{"formula": "monoclinic ordered TlI0.4Cl0.6", "sg": "C2/m", "xc": "HSE06", "calculated band gap [eV]": 2.71}
{"formula": "hexagonal KCuSe", "sg": "P6_3/mmc", "xc": "HSE06", "calculated band gap [eV]": 1.42}
{"formula": "cubic AgSe2", "sg": "Pa-3", "xc": "TASK", "calculated band gap [eV]": 0.00}
{"formula": "trigonal LiAgTiF6", "sg": "P321", "xc": "r2SCAN", "calculated band gap [eV]": 2.48}
{"formula": "tetragonal NbCd8Zn7Si16P32", "sg": "I-4", "xc": "HSE06", "calculated band gap [eV]": 0.77}
{"formula": "PbPo", "sg": "Fm-3m", "xc": "HSE06", "calculated band gap [eV]": 0.65}
{"formula": "tetragonal lanthanum vanadate", "sg": "I4_1/a", "xc": "HSE06", "calculated band gap [eV]": 4.68, "experiment": "LaVO4 (monoclinic monazite, P21/c): band gap = 3.5 eV (powder)"}
{"formula": "trigonal Bi3ScSi6O18", "sg": "P3", "xc": "r2SCANh", "calculated band gap [eV]": 4.97}
{"formula": "LaSb3O9", "sg": "Cmcm", "xc": "r2SCAN+rVV10", "calculated band gap [eV]": 2.45}
{"formula": "BiMn2O6", "sg": "P-31m", "xc": "HSE06", "calculated band gap [eV]": 0.00}
{"formula": "Rb2TiTeO6", "sg": "Fm-3m", "xc": "HSE06", "calculated band gap [eV]": 2.63}
{"formula": "orthorhombic copper germanium sulfide", "sg": "Imm2", "xc": "HSE06", "calculated band gap [eV]": 0.65, "experiment": "Cu2GeS3 (Cc): band gap = 1.65 eV (powder, 295 K, quantum-efficiency edge)"}